DFT results

Crystal, Symmetry, Functional, Remark, Result, expt.
rhombohedral Li3SbTe3S, R3m, PBE, -, elastic constant C13 4.39 GPa; elastic constant C33 10.11 GPa; elastic constant C44 5.29 GPa, -
2H-AlP, -, LDA, -, elastic constant C13 47.82 GPa; elastic constant C33 178.6 GPa; elastic constant C44 36.92 GPa; Poisson's ratio (Hill average) 0.284; Vickers hardness (empirical estimate) 6.869 GPa; longitudinal speed of sound in a polycrystal 7.938 km/s, "AlP (zincblende, F-43m): Knoop hardness 500 kgf/mm²"
tetragonal MoRu2Co, P4/mmm, PBE, -, elastic constant C13 223.2 GPa; elastic constant C33 413.7 GPa; elastic constant C44 203.2 GPa; Poisson's ratio (Hill average) 0.268; longitudinal speed of sound in a polycrystal 6.675 km/s; transverse speed of sound in a polycrystal 3.761 km/s, -
Al2TeSe, R3m, LDA, -, elastic constant C13 11.29 GPa; elastic constant C33 31.07 GPa; elastic constant C44 8.12 GPa; Poisson's ratio (Hill average) 0.256, -
rhombohedral Al2PAs, R3m, PBE+D3(BJ), -, elastic constant C13 40.18 GPa; elastic constant C33 153.8 GPa; elastic constant C44 38.01 GPa; Poisson's ratio (Hill average) 0.266; Vickers hardness (empirical estimate) 6.534 GPa; longitudinal speed of sound in a polycrystal 6.677 km/s, -
trigonal InAl5P6, P3m1, PBEsol, -, elastic constant C13 43.90 GPa; elastic constant C33 166.4 GPa; elastic constant C44 33.79 GPa; Poisson's ratio (Hill average) 0.285; Vickers hardness (empirical estimate) 6.276 GPa; longitudinal speed of sound in a polycrystal 6.980 km/s, -
rhombohedral ScInN2, R-3m, PBEsol, -, elastic constant C13 101.8 GPa; elastic constant C33 358.8 GPa; elastic constant C44 85.77 GPa, -
ZrTiN2, P4/mmm, PBE, -, elastic constant C13 115.2 GPa; elastic constant C33 551.9 GPa; elastic constant C44 135.2 GPa; Poisson's ratio (Hill average) 0.236; longitudinal speed of sound in a polycrystal 8.684 km/s; transverse speed of sound in a polycrystal 5.107 km/s, -
Ge3Br2I4, P-3m1, optB88-vdW, -, elastic constant C13 10.06 GPa; elastic constant C33 24.64 GPa; elastic constant C44 6.09 GPa; Poisson's ratio (Hill average) 0.287, -
trigonal Al6PAs5, P3m1, PBEsol, -, elastic constant C13 39.29 GPa; elastic constant C33 145.1 GPa; elastic constant C44 35.68 GPa; Poisson's ratio (Hill average) 0.270; Vickers hardness (empirical estimate) 6.117 GPa; longitudinal speed of sound in a polycrystal 6.070 km/s, -
hexagonal Ga2TeSe, P63mc, PBE+D3(BJ), -, elastic constant C13 11.16 GPa; elastic constant C33 37.55 GPa; elastic constant C44 9.13 GPa; Poisson's ratio (Hill average) 0.254, -
tetragonal KGaF4, I-4m2, PBEsol, -, elastic constant C13 15.02 GPa; elastic constant C33 32.86 GPa; elastic constant C44 13.72 GPa, -
rhombohedral SrCaO2, R-3m, PBE, -, elastic constant C13 51.75 GPa; elastic constant C33 186.9 GPa; elastic constant C44 65.89 GPa; Poisson's ratio (Hill average) 0.224; longitudinal speed of sound in a polycrystal 6.597 km/s; transverse speed of sound in a polycrystal 3.937 km/s, -
trigonal TaSiC2, P3m1, PBEsol, -, elastic constant C13 118.1 GPa; elastic constant C33 393.2 GPa; elastic constant C44 68.41 GPa; Drude plasma energy (mean over directions) 3.858 eV; Drude plasma energy (in the basal plane) 3.753 eV; Drude plasma energy (along c) 4.060 eV, -
hexagonal CoFe, P-6m2, r²SCAN, -, elastic constant C13 170.4 GPa; elastic constant C33 595.0 GPa; elastic constant C44 116.5 GPa; Poisson's ratio (Hill average) 0.284; longitudinal speed of sound in a polycrystal 7.337 km/s; transverse speed of sound in a polycrystal 4.026 km/s, -
lonsdaleite (C), -, PBEsol, -, elastic constant C13 18.19 GPa; elastic constant C33 1334 GPa; elastic constant C44 463.1 GPa; Poisson's ratio (Hill average) 0.075; Vickers hardness (empirical estimate) 80.54 GPa; longitudinal speed of sound in a polycrystal 18.10 km/s, "C (diamond, Fd-3m): Poisson's ratio 0.068 (from Voigt-averaged single-crystal constants), Vickers hardness 7000 kgf/mm², longitudinal speed of sound 18.21 km/s (derived from measured elastic constants)"
rhombohedral ScAlO3, R3m, PBE, -, elastic constant C13 137.5 GPa; elastic constant C33 290.6 GPa; elastic constant C44 121.4 GPa; Poisson's ratio (Hill average) 0.288; longitudinal speed of sound in a polycrystal 9.244 km/s; transverse speed of sound in a polycrystal 5.045 km/s, "ScAlO3 (perovskite, Pnma): longitudinal speed of sound 10.08 km/s (isotropic aggregate), transverse speed of sound 5.72 km/s (isotropic aggregate)"
L10 PdPt, P4/mmm, BLYP, -, elastic constant C13 144.2 GPa; elastic constant C33 187.2 GPa; elastic constant C44 44.28 GPa; Poisson's ratio (Hill average) 0.399; longitudinal speed of sound in a polycrystal 3.697 km/s; transverse speed of sound in a polycrystal 1.514 km/s, -
1T-PtSe2, -, optB88-vdW, doubtful: it relaxed to a cell whose proportions differ from the given one's by over 8%, elastic constant C13 27.05 GPa; elastic constant C33 24.76 GPa; elastic constant C44 20.98 GPa, "PtSe2 (layered, P-3m1): C33 31.8 GPa (film, low-frequency Raman and coherent phonon spectroscopy)"
tetragonal MgAs2O6, P42/mnm, PBEsol, -, elastic constant C13 120.6 GPa; elastic constant C33 461.7 GPa; elastic constant C44 122.3 GPa; Poisson's ratio (Hill average) 0.266, -
rhombohedral PbCdSSe, R3m, PBEsol, -, elastic constant C13 52.03 GPa; elastic constant C33 92.66 GPa; elastic constant C44 30.88 GPa; Poisson's ratio (Hill average) 0.328; longitudinal speed of sound in a polycrystal 3.674 km/s; transverse speed of sound in a polycrystal 1.857 km/s, -
rhombohedral BiSb3S6, R3m, PBE+D3, -, elastic constant C13 17.30 GPa; elastic constant C33 31.21 GPa; elastic constant C44 19.53 GPa; Poisson's ratio (Hill average) 0.224, -
rhombohedral LiGaS2, R-3m, PBE, -, elastic constant C13 19.51 GPa; elastic constant C33 93.08 GPa; elastic constant C44 28.62 GPa; Poisson's ratio (Hill average) 0.226; longitudinal speed of sound in a polycrystal 5.585 km/s; transverse speed of sound in a polycrystal 3.324 km/s, -
rhombohedral Cd5SSe4, R3m, PBEsol, -, elastic constant C13 38.61 GPa; elastic constant C33 85.95 GPa; elastic constant C44 13.52 GPa; Poisson's ratio (Hill average) 0.367; longitudinal speed of sound in a polycrystal 3.698 km/s; transverse speed of sound in a polycrystal 1.694 km/s, -